{"compound": "NaH2As3O9", "space_group": "P-1", "system": "(001) in-plane biaxial strain of +1%, no out-of-plane cell relaxation", "method": "DFT-PBEsol", "strain energy [meV atom⁻¹]": 0.536, "average in-plane stress (tensile positive) [GPa]": 1.132}
{"compound": "wurtzite GaP", "space_group": "P63mc", "system": "+1% uniaxial strain along [11-20]", "method": "GW (G0W0@PBE)", "calculated E_g (direct) [eV]": 2.048, "measured": "GaP (P63mc): band gap = 2.19 eV (nanostructure, film, 10 K, photoluminescence excitation)"}
{"compound": "NaInRbKCl6", "space_group": "F-43m", "method": "PBEsol+D3", "remark": "doubtful: it includes the strain energy of another functional's geometry", "formation enthalpy [eV atom⁻¹]": -1.9}
{"compound": "cubic KGeI3", "method": "DFT-PBEsol", "lowest Γ-point phonon frequency excluding acoustic modes (imaginary reported as negative) [cm⁻¹]": -26.81}
{"compound": "LuV4Cr3O12", "space_group": "C2/m", "method": "DFT (r2SCAN)", "calculated lowest unoccupied minus highest occupied band energy on the Brillouin-zone sampling grid (can exceed the band gap, 0 if smaller than 0.1 eV) [eV]": 0.00}
{"compound": "lanthanum ruthenium silicide (LaRu3Si2)", "space_group": "P6/mmm", "method": "DFT (r2SCAN)", "electronic density of states near the Fermi level (within about 0.2 eV) [states/eV per atom]": 0.836}
{"compound": "barium scandium tantalum oxide (Ba2ScTaO6)", "space_group": "P4/mmm", "system": "(001) biaxial strain, ε = -3.6%", "method": "DFT-PBE", "remark": "without LO-TO splitting", "top zone-centre optical mode [cm⁻¹]": 674}
{"compound": "GeSi3", "space_group": "R3m", "system": "+1.5% biaxial strain in the (0001) plane", "method": "DFT-PBE", "strain energy [meV atom⁻¹]": 5.683, "average in-plane stress (tensile positive) [GPa]": 2.795}
{"compound": "silver silicide (AgSi2)", "space_group": "I4/mcm", "system": "in the CuSi2 lattice", "method": "DFT (r2SCAN)", "electronic density of states near the Fermi level (within about 0.2 eV) [states/eV per atom]": 0.411}
{"compound": "strontium vanadium molybdenum oxide (Sr3VMoO7)", "space_group": "I4mm", "method": "WC", "remark": "doubtful: it includes the strain energy of another functional's geometry", "formation enthalpy [eV atom⁻¹]": -2.7}
{"compound": "In5GaBi6", "space_group": "P-4m2", "system": "-1.5% biaxial strain in the (100) plane", "method": "DFT-PBEsol", "remark": "doubtful", "electronic density of states near the Fermi level (within about 0.4 eV) [states/eV per atom]": 0.285, "strain energy [meV atom⁻¹]": 2.682}
{"compound": "iridium nickel silicide (IrNi3Si4)", "space_group": "Cc", "system": "-0.8% strain applied along the [001] axis", "method": "DFT-PBEsol", "electronic density of states near the Fermi level (within about 0.4 eV) [states/eV per atom]": 0.264, "strain energy [meV atom⁻¹]": 0.625, "uniaxial stress (+ tensile, − compressive) [GPa]": -2.059}
{"compound": "Sb2Te3", "space_group": "R-3m", "method": "SevenNet-l3i5+D3(BJ) (machine-learned potential)", "cell volume per atom [Å3/atom]": 31, "measured": "volume = 31.97 Å³/atom (302 K, diffraction)"}
{"compound": "CoFe", "space_group": "Fd-3m", "method": "DFT-PBEsol", "spin polarization near the Fermi level [%]": -4.72, "largest local magnetic moment (spin contribution) [μB]": 1.992, "configurational energy (R-3m ordering taken as zero) [meV atom⁻¹]": 0.221, "measured": "CoFe (Pm-3m): ordered moment = 2.9 μB (for Fe, ordered alloy, neutron diffraction and magnetometer)"}
{"compound": "lithium gold phosphide (Li2AuP)", "space_group": "Cmcm", "method": "PBE+D3", "remark": "without LO-TO splitting", "top zone-centre optical mode [cm⁻¹]": 466}
{"compound": "ZrC", "space_group": "P63/mmc", "method": "r2SCAN+rVV10", "cell volume per atom [Å3/atom]": 13, "measured": "ZrC (Fm-3m): volume = 12.98 Å³/atom (298 K, diffraction)"}
{"compound": "rock-salt CaTe", "space_group": "Fm-3m", "system": "+1% uniaxial strain along [001]", "method": "WC", "cell volume per atom [Å3/atom]": 31, "measured": "unstrained CaTe (Fm-3m): volume = 31.93 Å³/atom (diffraction)"}
{"compound": "L12 Zn3Mn", "space_group": "Pm-3m", "method": "DFT-PBE", "remark": "not the ground state", "cell volume per atom [Å3/atom]": 14, "measured": "volume = 14.38 Å³/atom (diffraction)"}
{"compound": "ferroelectric orthorhombic ZrO2", "system": "(001) biaxial strain, ε = -0.5%", "method": "DFT (r2SCAN)", "cell volume per atom [Å3/atom]": 11, "measured": "unstrained ZrO2 (Pca21): volume = 11.28 Å³/atom (diffraction)"}
{"compound": "copper manganese gallium selenide (Cu2MnGaSe4)", "space_group": "I-4", "system": "+1% strain along [001], no Poisson relaxation", "method": "DFT (LDA)", "magnetic moment [μ_B/atom]": 0.5}
{"compound": "niobium tungsten silicide (NbWSi4)", "space_group": "Amm2", "system": "(010) biaxial strain, ε = +2.25%", "method": "optB86b-vdW", "electronic density of states near the Fermi level (within about 0.2 eV) [states/eV per atom]": 0.603}
{"compound": "WS2", "system": "sheet, +1.5% uniaxial strain along a shortest lattice vector", "method": "MACE-MPA-0 (machine-learned potential)", "lowest Γ-point phonon frequency excluding acoustic modes (imaginary reported as negative) [cm⁻¹]": 259.0}
{"compound": "HfGeSi2O8", "space_group": "I-4m2", "system": "(001) biaxial strain, ε = -1%", "method": "LAK", "calculated E_g (direct) [eV]": 2.610}
{"compound": "FeVN2Cl2", "space_group": "P-6m2", "system": "-2% uniaxial strain along [1-100]", "method": "rev-vdW-DF2", "electronic density of states near the Fermi level (within about 0.2 eV) [states/eV per atom]": 0.429, "spin polarization near the Fermi level [%]": 17.35, "largest local magnetic moment (spin contribution) [μB]": 3.394, "strain energy [meV atom⁻¹]": 3.065, "uniaxial stress (+ tensile, − compressive) [GPa]": -3.179}
{"compound": "ScNi5 intermetallic", "space_group": "P6/mmm", "method": "DFT (r2SCAN)", "remark": "doubtful: it includes the strain energy of another functional's geometry", "formation enthalpy [eV atom⁻¹]": -0.3}
{"compound": "platinum nickel tin silicide (PtNi3Sn2Si2)", "space_group": "Pm", "method": "DFT-PBE", "calculated VBM–CBM gap [eV]": 0.0}
{"compound": "iron selenide (Fe3Se4)", "space_group": "C2/m", "system": "spins antiparallel between neighbouring (010) planes", "method": "DFT (LDA)", "magnetic moment [μ_B/atom]": 0.0, "measured": "Fe3Se4 (C2/m): saturation moment per atom = 0.1286 μB (powder, experimental value quoted from Lambert-Andron 1969)"}
{"compound": "In6P3As2Sb", "space_group": "P-4m2", "method": "DFT-PBEsol", "lowest Γ-point phonon frequency excluding acoustic modes (imaginary reported as negative) [cm⁻¹]": 34.84}
{"compound": "Mg2Cu3Au intermetallic", "space_group": "R-3m", "method": "EAM (force field)", "remark": "doubtful: it relaxed to a cell whose proportions differ from the given one's by over 8%; without LO-TO splitting", "top zone-centre optical mode [cm⁻¹]": 258}
{"compound": "TiTaMo2 intermetallic", "space_group": "P4/mmm", "method": "PET-OMat-S (machine-learned potential)", "formation enthalpy [eV atom⁻¹]": -0.1}
{"compound": "potassium lanthanum titanium oxide (KLaTiO4)", "space_group": "P4/nmm", "system": "(001) biaxial strain, ε = +1.6%", "method": "DFT-PBEsol", "strain energy [meV atom⁻¹]": 3.498, "average in-plane stress (tensile positive) [GPa]": 2.627}
{"compound": "BAlN2", "space_group": "P3m1", "method": "DFT-PBE", "cell volume per atom [Å3/atom]": 8}